Simulation summary

When Ba₂PtO (space group I4/mcm, no. 140) is calculated with HSE, the average volume per atom is 25.8 Å³/atom.
When LiPt (space group P-6m2) is calculated with r²SCAN, the average volume per atom is 13.6 Å³/atom. In experiments on LiPt (P-6m2), the volume is 13.62 Å³/atom (diffraction).
When ordered Rb₀.₂₅K₀.₇₅Br (space group Pm-3m, no. 221) is calculated with r²SCAN+rVV10, the average volume per atom is 36.4 Å³/atom.
We ran r²SCAN+rVV10 on NbBS (space group P-3m1) and found that its average volume per atom is 14.1 Å³/atom.
When Li₂PtSe₃ (space group C2/m, no. 12) is calculated with r²SCAN+rVV10, the average volume per atom is 18.9 Å³/atom.
When Yb₂MgF₆ (space group I4/mmm, no. 139) (spin polarisation off) is calculated with r²SCAN, the average volume per atom is 12.4 Å³/atom.
We ran r²SCAN on LiInI (space group C2/m, no. 12) and found that its average volume per atom is 33.5 Å³/atom.
When NaRa₇Pt (space group I4mm, no. 107) is calculated with r²SCAN, the average volume per atom is 62.9 Å³/atom.
We ran r²SCAN on B2 MgTl and found that its average volume per atom is 23.9 Å³/atom. As measured, MgTl (Pm-3m) has a volume of 23.88 Å³/atom (diffraction).
We ran r²SCAN on LuYS₂ (space group P4/mmm, no. 123) and found that its average volume per atom is 20.2 Å³/atom.
We ran GGA-PBEsol on W₂BeB₃ (space group Pmm2, no. 25) and found that its average volume per atom is 8.9 Å³/atom.
When Zn₂H₃(BF₄) (space group Pmn2₁, no. 31) is calculated with HSE06+D3, the average volume per atom is 12.3 Å³/atom.
We ran r²SCAN+rVV10 on K (space group P63/mmc) and found that its average volume per atom is 75.0 Å³/atom. Measurements on K (Im-3m) find a volume of 72.23 Å³/atom (78 K, diffraction).
When CaSn₄ (space group Cmmm, no. 65) is calculated with r²SCAN, the average volume per atom is 27.0 Å³/atom.
We ran r²SCAN on Rh₂Te₃ (space group P-31m, no. 162) and found that its average volume per atom is 23.1 Å³/atom.
We ran r²SCAN+rVV10 on KPbLaF₆ (space group P-6, no. 174) and found that its average volume per atom is 15.2 Å³/atom.
When K₇O₂Br₃ (space group I4/mmm, no. 139) is calculated with vdW-DF-cx, the average volume per atom is 29.8 Å³/atom.
We ran r²SCAN on parkerite-type Pd₃Bi₂Se₂ and found that its average volume per atom is 22.3 Å³/atom.
When tetragonal Pt₂Si is calculated with GGA-PBEsol, the average volume per atom is 15.3 Å³/atom. Measurements on it find a volume of 15.49 Å³/atom (diffraction).
We ran r²SCAN on kesterite-type Cu₂MgSnS₄ and found that its average volume per atom is 20.5 Å³/atom.
When LiRhGeO₄ (space group Imma, no. 74) is calculated with r²SCAN, the average volume per atom is 10.4 Å³/atom.
When PbBrCl (space group Pmn2₁, no. 31) is calculated with r²SCAN, the average volume per atom is 34.9 Å³/atom.
We ran vdW-DF3-opt2 on Zr₄PSCl₄ (space group P-3m1, no. 164) and found that its average volume per atom is 21.1 Å³/atom.
When NbV₂ (space group Fd-3m, no. 227) is calculated with r²SCAN, the average volume per atom is 15.1 Å³/atom.